Simulation summary

InBN2 in P-6m2, hexagonal
functional: rVV10
average DOS within approximately ±0.2 eV of the Fermi level: 0.115 states/eV per atom

Ru in Fm-3m
functional: PBEsol
average DOS within approximately ±0.2 eV of the Fermi level: 1.052 states/eV per atom
⟨v_F⟩: 6.968 10⁵ m/s
polycrystalline shear modulus in the Voigt-Reuss-Hill approximation: 210.0 GPa
Young's modulus (Voigt–Reuss–Hill average): 523.4 GPa
C11: 529.1 GPa
C12: 251.6 GPa
experiment: Ru (P63/mmc): shear modulus = 172 GPa, Young's modulus = 414 GPa (static)

ordered Si0.5Ge0.125Sn0.375 in P2, monoclinic
functional: PBEsol
average DOS within approximately ±0.2 eV of the Fermi level: 0.040 states/eV per atom

Sn2Ag5Hf in Pmm2, orthorhombic
functional: LDA
average DOS within approximately ±0.2 eV of the Fermi level: 0.415 states/eV per atom

C15 Zn2Zr, -2% uniaxial strain along [001]
functional: PBEsol
average DOS within approximately ±0.2 eV of the Fermi level: 1.213 states/eV per atom
strain energy per atom: 3.703 meV per atom

Ag in Cmcm, orthorhombic
functional: PBEsol
average DOS within approximately ±0.2 eV of the Fermi level: 0.241 states/eV per atom
⟨v_F⟩: 13.00 10⁵ m/s

Nb2TaN3 in Cm, monoclinic
functional: revTPSS
average DOS within approximately ±0.2 eV of the Fermi level: 0.073 states/eV per atom

RuMo in P4/mmm, tetragonal
functional: r2SCAN
average DOS within approximately ±0.2 eV of the Fermi level: 1.019 states/eV per atom
⟨v_F⟩: 6.164 10⁵ m/s

RuZrPb2O6 in P4/mmm, tetragonal
functional: PBEsol
average DOS within approximately ±0.2 eV of the Fermi level: 0.383 states/eV per atom
spin polarization near E_F: -2.22 %
largest single-site spin moment (m_max): 0.874 Bohr magnetons

Pd5CuP2As2 in Fmm2, orthorhombic
functional: PBEsol
average DOS within approximately ±0.2 eV of the Fermi level: 0.606 states/eV per atom

gamma′-Ni3Al in Pm-3m
functional: PBEsol
average DOS within approximately ±0.2 eV of the Fermi level: 0.903 states/eV per atom
⟨v_F⟩: 2.339 10⁵ m/s
spin polarization near E_F: -42.87 %
largest single-site spin moment (m_max): 0.263 Bohr magnetons
experiment: ordered moment = 0.075 μB (cubic Cu3Au type (L1_2), for Ni, magnetisation)

WMoP2I2 in P-6m2
functional: LDA
average DOS within approximately ±0.2 eV of the Fermi level: 0.582 states/eV per atom

V6AlSb in Pm-3, on the lattice of Nb6AlSb
functional: PBE
average DOS within approximately ±0.2 eV of the Fermi level: 1.617 states/eV per atom

ordered NbS1.5Se0.5, ultrathin sheet
functional: r2SCAN
average DOS within approximately ±0.2 eV of the Fermi level: 0.702 states/eV per atom

SrCa6Si in P4/mmm
functional: PBEsol
remark: doubtful: the k-mesh, or the interpolation on it, may be too coarse
average DOS within approximately ±0.2 eV of the Fermi level: 0.829 states/eV per atom

Ga2NbTi in Pmmm, orthorhombic, -0.75% biaxial strain in the (001) plane
functional: LDA
average DOS within approximately ±0.2 eV of the Fermi level: 0.489 states/eV per atom
⟨v_F⟩: 4.794 10⁵ m/s
strain energy per atom: 1.774 meV per atom
average of the two in-plane principal stresses (tension taken as positive): -2.300 GPa

PdLi in P-6m2, hexagonal
functional: revTPSS
average DOS within approximately ±0.2 eV of the Fermi level: 0.330 states/eV per atom
⟨v_F⟩: 7.444 10⁵ m/s

VW4N5 in I4/m, tetragonal, at 4.5 GPa
functional: BLYP
remark: doubtful
average DOS within approximately ±0.2 eV of the Fermi level: 0.523 states/eV per atom
largest single-site spin moment (m_max): 1.843 Bohr magnetons

SrSnSe3 in P63/mmc, on the lattice of SrSnS3
functional: PBE+D3(BJ)
average DOS within approximately ±0.2 eV of the Fermi level: 0.476 states/eV per atom

rock-salt HfC in Fm-3m, +1% uniaxial strain along [001]
functional: PBEsol
average DOS within approximately ±0.2 eV of the Fermi level: 0.144 states/eV per atom
strain energy per atom: 1.910 meV per atom
uniaxial stress (+ tensile, − compressive): 4.942 GPa

Sr3Ga in Fm-3m
functional: PBEsol
average DOS within approximately ±0.2 eV of the Fermi level: 0.815 states/eV per atom
⟨v_F⟩: 3.377 10⁵ m/s
polycrystalline shear modulus in the Voigt-Reuss-Hill approximation: 5.65 GPa
Young's modulus (Voigt–Reuss–Hill average): 15.32 GPa
C11: 19.89 GPa
C12: 16.47 GPa

MoSc2N2O2 in P-6m2, hexagonal
functional: LDA
average DOS within approximately ±0.2 eV of the Fermi level: 0.429 states/eV per atom

L10 CuNi
functional: LDA
remark: doubtful
average DOS within approximately ±0.2 eV of the Fermi level: 1.087 states/eV per atom

PdIrGeSi in Pm, monoclinic, +2.4% biaxial strain in the (100) plane
functional: revPBE
average DOS within approximately ±0.2 eV of the Fermi level: 0.164 states/eV per atom